Computed values

When hafnium titanate (HfTiO₄) in Pc (under uniaxial strain of +0.75% in the [001] direction) is calculated with GGA-PBEsol, the computed band gap is 3.1 eV. Experimentally, HfTiO4 (orthorhombic, Pbcn) has an optical gap of 3.42 eV (film, as deposited, indirect allowed transition, XPS Hf:Ti 0.48:0.52, optical absorption). We ran GW (G0W0@PBE) on HfTiS₄ in P-3m1 ((0001) in-plane biaxial strain of +2%) and found that its computed band gap is 1.3 eV. When wurtzite boron arsenide is calculated with GW (G0W0@PBEsol), the computed band gap is 1.7 eV. In the lab, BAs (cubic (zinc blende), F-43m) shows a band gap of 1.82 eV (single crystal, 300 K, UV-visible absorption). We ran HSE06@PBE on Ge₃Si₃N₈ in P-6 and found that its computed band gap is 4.8 eV. When Ge₄STe₃ in Pm (under uniaxial strain of -1% in the [001] direction) is calculated with HSE, the computed band gap is 0.7 eV. We ran AM05 on Mn₆InGaC₂ in P4/mmm ((001) in-plane biaxial strain of -1.5%) and found that its computed band gap is 0.0 eV. We ran GGA-PBEsol on cubic perovskite barium titanium oxide and found that its computed band gap is 1.8 eV. Experimentally, it has a band gap of 3.41 eV (thermal gap from high-temperature equilibrium conductivity (above 600 C), conductivity minimum vs PO2). When Ga₂BAs₃ in Imm2 ((010) in-plane biaxial strain of -3%) is calculated with HSE06@PBE, the computed band gap is 0.8 eV. We ran LDA on GaInAl₂N₄ in P2/m and found that its computed band gap is 1.3 eV. We ran LDA+SOC on TaMoSe₂Te₂ in P-6m2 (under uniaxial strain of +2.4% in the [1-100] direction) and found that its computed band gap is 0.0 eV. When B₂NP in P-6m2 is calculated with r²SCAN+D4, the computed band gap is 0.6 eV. We ran HSE on Zn₅Se₄Te in I-4m2 and found that its computed band gap is 2.1 eV. We ran GGA-PBE on tetragonal potassium hexachlorostannate(IV) in P4/mnc and found that its computed band gap is 2.7 eV. We ran LDA on NaAg₂AsS₄ in I-42m (cell parameters taken from NaAg₂SbS₄) and found that its computed band gap is 0.6 eV. We ran GGA-PBE on calcite-type scandium borate (under an applied pressure of 1.5 GPa) and found that its computed band gap is 4.2 eV. We ran PBE0 on KAg₂PS₄ in I-42m and found that its computed band gap is 2.8 eV. Measurements on KAg2PS4 (I-42m) find a band gap of 2.92 eV (powder, optical absorption edge).